First-principles data

Q: What does CHGNet 0.3.0 (machine-learned potential) give for fluorite-type Ga2Au (+1.2% uniaxial strain along [001]) (remark: without LO-TO splitting)?
A: The highest-frequency Γ mode without LO–TO splitting is 92 cm⁻¹.

Q: What does revPBE give for cubic magnesium stannide (at 3 GPa) (remark: without LO-TO splitting)?
A: The highest-frequency Γ mode without LO–TO splitting is 258 cm⁻¹.
In the lab, Mg2Sn (antifluorite, Fm-3m) at ambient pressure shows a highest zone-centre phonon of 221 cm⁻¹ (ceramic, 300 K, Raman spectroscopy).

Task: estimate the PET-MAD-S 1.6 (machine-learned potential) result for CuBa2O2Cl [R-3m] (remark: without LO-TO splitting).
Answer: highest-frequency Γ mode without LO–TO splitting 652 cm⁻¹

Q: What does DFT (PBEsol) give for cubic potassium tantalate (at 15 GPa) (remark: without LO-TO splitting)?
A: The highest-frequency Γ mode without LO–TO splitting is 631 cm⁻¹.
Experiment gives KTaO3 (Pm-3m) at ambient pressure a highest zone-centre phonon of 546 cm⁻¹ (single crystal, 300 K, hyper-Raman scattering).

Task: estimate the PET-OMAD-S (machine-learned potential) result for smithsonite (zinc carbonate) [R-3c] (remark: without LO-TO splitting).
Answer: highest-frequency Γ mode without LO–TO splitting 1392 cm⁻¹
In experiments on it, the highest zone-centre phonon is 1408 cm⁻¹ (powder, Raman).

Task: estimate the DFT (PBEsol) result for rock-salt ZrC [Fm-3m] (at 2 GPa) (remark: without LO-TO splitting).
Answer: highest-frequency Γ mode without LO–TO splitting 449 cm⁻¹
In the lab, ZrC (Fm-3m) at ambient pressure shows a zone-centre TO phonon of 13 THz, or 434 cm⁻¹ (zone-centre optical mode, TO and LO not distinguished).

Task: estimate the DFT (PBEsol) result for Ca2N [R-3m] (+1.5% biaxial strain in the (0001) plane, other dimensions held) (remark: without LO-TO splitting).
Answer: highest-frequency Γ mode without LO–TO splitting 390 cm⁻¹

Q: What does DFT (PBEsol) give for chalcopyrite NaPN2 (+4.5% biaxial strain in the (001) plane) (remark: without LO-TO splitting)?
A: The highest-frequency Γ mode without LO–TO splitting is 1042 cm⁻¹.

Q: What does DFT (PBEsol) give for Si2P2O [Cmc21] (remark: without LO-TO splitting)?
A: The highest-frequency Γ mode without LO–TO splitting is 879 cm⁻¹.

Task: estimate the PET-MAD-S 1.6 (machine-learned potential) result for TiVC2 [P-4m2] (remark: without LO-TO splitting).
Answer: highest-frequency Γ mode without LO–TO splitting 703 cm⁻¹

Task: estimate the CHGNet 0.3.0 (machine-learned potential) result for CsCl-type YMg (+2.4% uniaxial strain along [110]) (remark: without LO-TO splitting).
Answer: highest-frequency Γ mode without LO–TO splitting 170 cm⁻¹

Task: estimate the r2SCAN meta-GGA result for hcp silver [P6_3/mmc] (+0.5% biaxial strain in the (0001) plane) (remark: without LO-TO splitting).
Answer: highest-frequency Γ mode without LO–TO splitting 167 cm⁻¹

Task: estimate the DFT (PBE) result for YCu [Pm-3m] (remark: without LO-TO splitting).
Answer: highest-frequency Γ mode without LO–TO splitting 134 cm⁻¹

Q: What does DFT (PBEsol) give for moissanite-6H (silicon carbide) (+1.5% uniaxial strain along [0001]) (remark: without LO-TO splitting)?
A: The highest-frequency Γ mode without LO–TO splitting is 913 cm⁻¹.
Experimentally, unstrained SiC (3-layer polytype, F-43m) has a highest zone-centre phonon of 795 cm⁻¹ (Raman).

Q: What does DFT (PBEsol) give for RuGe2 [I4/mmm] (remark: without LO-TO splitting)?
A: The highest-frequency Γ mode without LO–TO splitting is 238 cm⁻¹.

Q: What does r2SCAN meta-GGA give for AlB2-type TiB2 [P6/mmm] (+2.4% uniaxial strain along [1-100]) (remark: without LO-TO splitting)?
A: The highest-frequency Γ mode without LO–TO splitting is 870 cm⁻¹.